Simulation summary

Formula  Space group  Case  Functional  Computed electronic band gap [eV]  observed
rutile MoO2  P42/mnm  (110) surface, 10.4 Å film  HSE06 hybrid DFT  0.00  -
Lu5ScAl2N  I4mm, #107  -  r²SCAN+SOC  0.00  -
CaLa2Ag3Au3  P-62m  -  r2SCAN meta-GGA  0.00  -
CoAsTe  P213  (001) surface, 5.9 Å film  HISS  1.38  -
RuPtNi2(110) surface  P4/mmm, #123  9.3 Å slab  DFT (PBEsol)  0.00  -
Pd4AuIn(010) surface  C2/m, #12  3.9 Å slab  HSE06 hybrid DFT  0.00  -
ZrSe2  P63mc, #186  sheet, 4 monolayers  TASK  1.16  ZrSe2 (P-3m1): band gap = 1.1 eV (film, doped, 1 layer, 300 K, ARPES)
Ni5Si(010) surface  Cmmm, #65  20.4 Å slab  HSE06 hybrid DFT  0.00  -
GdS2  P21/c  (001) surface, 3.9 Å film  HISS  3.85  -
Sn4GeTe5(110) surface  I4, #79  13.9 Å slab  HSE06 hybrid DFT  1.20  -
BaPt2CuGa4(10-10) surface  R-3m, #166  4.9 Å slab  HSE06 hybrid DFT  0.00  -
Hf2RuGe2(100) surface  P4/mbm, #127  6.4 Å slab  MS-PBEl  0.00  -